Calculations on CaNiSi in P4/nmm with r²SCAN yield a V/N of 18 Å3/atom.
Calculations on IrPtSi in F4̄3m, cubic with r²SCAN yield a V/N of 15 Å3/atom.
Calculations on Ba7Bi3O2 in I4/mmm with r2SCAN+rVV10 yield a V/N of 35 Å3/atom.
Calculations on C₅H₁₂Cl₂N₄OZn in P1̄, triclinic with r2SCAN+rVV10 yield a V/N of 10 Å3/atom. Experimentally, it has a volume of 11.14 Å³/atom (100 K, diffraction).
With r²SCAN, we obtain for TiMnFe₂Ir₂Al₂ in C2, monoclinic a V/N of 13 Å3/atom.
Calculations on C₂₂H₂₈Cl₆O₉ in R3m, rhombohedral with r2SCAN+rVV10 yield a V/N of 10 Å3/atom.
With r²SCAN, we obtain for SrCuSi₃ in I4mm, tetragonal a V/N of 18 Å3/atom.
Calculations on Ca₃Ag₃Au in R3̄, rhombohedral with r²SCAN yield a V/N of 24 Å3/atom.
With r²SCAN, we obtain for Li₄SeS in P4/mmm, tetragonal a V/N of 17 Å3/atom.
Calculations on Na₂NiH₆ in Fm3̄m, cubic with r²SCAN yield a V/N of 10 Å3/atom.
With r²SCAN, we obtain for MgNi4Ga3 in R-3m a V/N of 12 Å3/atom.
With r2SCAN+U, we obtain for MnCrTi₃(PO₄)₆ in P1, triclinic a V/N of 13 Å3/atom.
With r2SCAN+rVV10, we obtain for Li₃Pa₂PuTe₆ in C2/m, monoclinic a V/N of 29 Å3/atom.
Calculations on Ra₂OI₂ in Ibam, orthorhombic with r2SCAN+rVV10 yield a V/N of 38 Å3/atom.
Calculations on SrO₂ in Pnma, orthorhombic with r²SCAN yield a V/N of 15 Å3/atom. In experiments on SrO2 (I4/mmm), the volume is 13.76 Å³/atom (diffraction).
With r²SCAN, we obtain for MnFe₄Zn in P3̄m1, trigonal a V/N of 12 Å3/atom.
With r²SCAN, we obtain for Nb₂Pd₉Al in P4/mmm, tetragonal a V/N of 15 Å3/atom.
With r2SCAN+rVV10, we obtain for C₄H₁₀Hg₂O₆P₂ in P2₁/c, monoclinic a V/N of 10 Å3/atom. When C4H10Hg2O6P2 (P21/c) is measured, the volume is 10.56 Å³/atom (293 K, diffraction).
With r²SCAN, we obtain for Ta₂Ni₉Ge in P4/mmm, tetragonal a V/N of 12 Å3/atom.
With r²SCAN, we obtain for ScMg₃Pd₄ in P4/mmm, tetragonal a V/N of 16 Å3/atom.
Calculations on GaSiAsS in P3m1 with r2SCAN+rVV10 yield a V/N of 22 Å3/atom.
With r2SCAN+U+rVV10, we obtain for ZnCoCl₄ in C222₁, orthorhombic a V/N of 24 Å3/atom.
Calculations on C₂₀H₁₈N₂O₈ in P1̄, triclinic with r2SCAN+rVV10 yield a V/N of 9 Å3/atom. When it is measured, the volume is 9.98 Å³/atom (296 K, diffraction).
With r²SCAN, we obtain for WFe₂Pt in I4̄m2, tetragonal a V/N of 13 Å3/atom.